Computed values

When NbCr2 (P63/mmc) is measured, a = 4.92, c = 8.11 Å (MgZn2 type) and the density is 7.6 g/cm³ (C14). We ran r²SCAN on C14 NbCr2 and found that its lattice constant a is 4.868 Å, its lattice constant c is 8.010 Å, its density is 7.957 g/cm³, its mean distance to the nearest neighbour is 2.551 Å and its shortest distance between two atoms is 2.391 Å. When an arsenic substitutional on tellurium (As_{Te}) (site 4 of 5) in triclinic Ge6STe5 (P1, triclinic) (1 in 10) is calculated with r²SCAN, the lattice constant a is 4.058 Å, the lattice constant b is 7.809 Å, the lattice constant c is 10.75 Å, the mean distance from the doped site to its 6 nearest neighbours is 2.913 Å and the change in volume per atom is -2.576 %. When Li5NBr2 (Immm) is measured, a = 6.024, b = 11.796, c = 3.907 Å (powder X-ray diffraction, on the paper's own axes). We ran GGA-PBEsol on orthorhombic Li5NBr2 (Immm, orthorhombic) and found that its lattice constant a is 3.870 Å, its lattice constant b is 5.978 Å, its lattice constant c is 11.64 Å, its density is 2.573 g/cm³, its mean distance to the nearest neighbour is 2.095 Å and its shortest distance between two atoms is 1.908 Å. We ran r²SCAN on InGaSb2 (C222) and found that its lattice constant a is 3.240 Å, its lattice constant b is 7.890 Å and its lattice constant c is 8.008 Å. We ran r2SCAN+D3(BJ) on trigonal Sn2GeS3Se3 (P3m1, trigonal) and found that its lattice constant a is 3.665 Å and its lattice constant c is 18.26 Å. When rhombohedral BaCdPCl (R3m, rhombohedral) is calculated with rev-vdW-DF2, the lattice constant a is 4.431 Å, the lattice constant c is 20.65 Å, the density is 4.485 g/cm³, the mean distance to the nearest neighbour is 2.837 Å and the mean distance from Cl to its 3 nearest neighbours is 3.046 Å. When an antimony substitutional on tin (Sb_{Sn}) (site 3 of 4) in monoclinic La3Ru2Sn7 (P2/m, monoclinic) (1 in 14) is calculated with r²SCAN, the lattice constant a is 4.729 Å, the lattice constant b is 4.716 Å, the lattice constant c is 14.15 Å, the mean distance from the doped site to its 2 nearest neighbours is 2.584 Å and the change in volume per atom is -0.056 %. We ran r²SCAN on an arsenic substitutional on sulfur (As_{S}) (site 2 of 3) in orthorhombic Ag2GeSbS4 (Pmn21, orthorhombic) (1 in 16) and found that its lattice constant a is 9.639 Å, its lattice constant b is 6.318 Å, its lattice constant c is 6.072 Å, its mean distance from the doped site to its 4 nearest neighbours is 2.550 Å and its change in volume per atom is 2.391 %. We ran r²SCAN on a tantalum substitutional on scandium (Ta_{Sc}) in hexagonal ScAgGa (P63/mmc, hexagonal) (1 in 12) and found that its lattice constant a is 4.462 Å, its lattice constant c is 6.342 Å, its mean distance from the doped site to its 14 nearest neighbours is 2.990 Å and its change in volume per atom is -1.082 %. We ran r²SCAN on Sc substituting for Al in Co2AlSi2 (P-3m1) (1 in 9) and found that its lattice constant a is 3.918 Å, its lattice constant c is 4.588 Å, its mean distance from the doped site to its 6 nearest neighbours is 2.442 Å and its change in volume per atom is 1.359 %. We ran r²SCAN on a tantalum substitutional on titanium (Ta_{Ti}) in orthorhombic TiNi4Cu3 (Fmmm, orthorhombic) (1 in 4) and found that its lattice constant a is 5.181 Å, its lattice constant b is 5.184 Å, its lattice constant c is 13.60 Å, its mean distance from the doped site to its 12 nearest neighbours is 2.551 Å and its change in volume per atom is 0.760 %. When a silicon substitutional on aluminum (Si_{Al}) in cubic ZrCu4Al (F-43m, cubic) (1 in 4) is calculated with r²SCAN, the lattice constant a is 6.908 Å, the mean distance from the doped site to its 16 nearest neighbours is 2.899 Å and the change in volume per atom is -0.271 %. We ran r²SCAN on Sn substituting for Ga in Sr2RuGa6 (P-3) (1 in 18) and found that its lattice constant a is 6.054 Å, its lattice constant c is 5.864 Å, its mean distance from the doped site to its 3 nearest neighbours is 2.778 Å and its change in volume per atom is 2.016 %. We ran r²SCAN on a platinum substitutional on gallium (Pt_{Ga}) in MAX-phase Nb2GaC (1 in 8) and found that its lattice constant a is 3.146 Å, its lattice constant c is 13.54 Å, its mean distance from the doped site to its 12 nearest neighbours is 2.993 Å and its change in volume per atom is 0.369 %. When an yttrium substitutional on indium (Y_{In}) in TiAl3-type Pd3In (20% Y) is calculated with r²SCAN, the lattice constant a is 4.154 Å, the lattice constant c is 7.545 Å, the mean distance from the doped site to its 12 nearest neighbours is 2.880 Å and the change in volume per atom is 1.806 %. We ran r²SCAN on trigonal Fe7Ni2 (P-3m1, trigonal) and found that its lattice constant a is 4.035 Å, its lattice constant c is 7.402 Å, its density is 8.086 g/cm³, its mean distance to the nearest neighbour is 2.460 Å and its shortest distance between two atoms is 2.450 Å.